DFT results

Calculations on TeOF2 (#76) with r²SCAN yield a highest zone-centre vibrational wavenumber excluding the longitudinal-optical (LO) shift of 822 cm^-1, a frequency of the most intense Raman mode in the 120–400 cm⁻¹ range of 372 cm^-1, a Raman efficiency of the most intense line between 120 and 400 cm⁻¹ of 52.9 10⁻⁹ per cm and steradian, a total Raman scattering efficiency in the 120–400 cm⁻¹ range (excluding LO modes) of 357.9 10⁻⁹ per cm and steradian and an integrated intensity of the strongest Raman peak between 120 and 400 cm⁻¹ relative to the whole spectrum of 4 %.

With r²SCAN, we obtain for Sc2CS (#166) a volumetric mass density of 3.65 g/cm^3, an energy above the lowest-energy combination of other phases of -62 meV per atom and an E_coh per atom of 6.21 eV atom⁻¹.

With derived from HSE06 and from r²SCAN's bands with HSE06's correction to the gap (with spin-orbit coupling), we obtain for BeMgGeSe4 (#82) (temperature: 300, carriers: holes, doping: 19) a theoretical band gap including spin-orbit coupling of 2.55 eV.

With r²SCAN, we obtain for BiSbS3 (P21/m) a formation enthalpy of -0.31 eV atom⁻¹.

With r²SCAN+rVV10, averaged at 300 K, we obtain for NbNaS2 (#194) an average effective mass of holes of 0.65 m₀.

With rev-vdW-DF2, we obtain for Bi2Te3-type In2Te3 a volume of 30.8 Å^3/atom. Experiment gives In2Te3 (F-43m) a volume of 35.18 Å³/atom (diffraction).

Calculations on WO (#221) with r²SCAN yield a formation enthalpy of -1.12 eV atom⁻¹.

Calculations on AlZn3 (#221) with GGA-PBEsol yield a logarithmic average phonon frequency ω_log of 13.3 meV, an intrinsic London penetration depth of 21 nm, a ξ_clean of 1958 nm and a λ⟨ω²⟩ of 158 meV².

Calculations on Na2Cd2TeO6 (C2/m) with r²SCAN+rVV10 yield a highest value of the Brillouin figure n⁷p²/(ρv) of 67.0 10⁻⁹ m² s/kg, a mean refractive index change per unit pressure of 3.79 10⁻³ per GPa, a max. stress optical coefficient (SOC) of 7.44 per TPa and a maximum acousto-optical figure of merit n⁶p²/(ρv³) for longitudinal sound waves of 3.51 10⁻¹⁵ s³/kg.

Calculations on CaMoTeO6 (P-421m) with r²SCAN+rVV10 yield a volumetric mass density of 4.71 g/cm^3, an energy above the lowest-energy combination of other phases of 62 meV per atom and an E_coh per atom of 5.27 eV atom⁻¹.

With PBEsol, from the optical spectrum, we obtain for Ga4Au5Sb3 (#166) (wavelength: 633, thickness: 10) a ħω_p (Drude) of 5.73 eV.

Calculations on NaCl-type SnSb with r²SCAN, for the best-conducting or the mean polarisation (remark: above a zero of ε1 at 0.93 eV that is too damped to count) yield an energy of the first plasmon for the polarisation of highest conductivity or averaged over polarisations of 4.99 eV.